| formula | symmetry | system | theory | computed band gap [eV] | experimental value |
|---|---|---|---|---|---|
| Ti2Nb3S2 | I4/mmm | - | r²SCAN | 0.00 | - |
| KWB<sub>3</sub>O<sub>8</sub> | P1, no. 1 | - | r²SCAN | 4.76 | - |
| ordered K<sub>0.5</sub>Na<sub>0.5</sub>CaBO<sub>3</sub> | P-6, no. 174 | - | r²SCAN | 3.68 | - |
| BiB<sub>2</sub>O<sub>4</sub>F | Cm, no. 8 | - | HSE06 | 5.35 | BiB2O4F (P32): band gap 4.43 eV (powder, 295 K, UV-Vis diffuse reflectance) |
| AuInO2 | P63/mmc | - | HSE06 | 1.06 | - |
| KAgCdAs4 | I-4m2 | - | r²SCAN | 0.00 | - |
| Cs<sub>2</sub>LiYF<sub>6</sub> | Fm-3m, no. 225 | - | r²SCAN | 8.52 | - |
| zinc iodide (ZnI<sub>2</sub>) | I-42d, no. 122 | - | r²SCAN+rVV10 | 3.39 | ZnI2 (I41/acd): band gap 4.75 eV |
| Pb2GaNbO6 | R32 | no spin | r²SCAN | 2.70 | - |
| NbS<sub>2</sub>ICl | C2/m, no. 12 | - | HSE06 | 2.07 | - |
| Na<sub>2</sub>NiF<sub>5</sub> | P4/m, no. 83 | - | r²SCAN+U | 1.80 | - |
| RbSn<sub>2</sub>Br<sub>5</sub> | I4/mcm, no. 140 | - | DD-r²SCANH with spin-orbit coupling | 3.65 | band gap 3.08 eV (powder, diffuse reflectance) |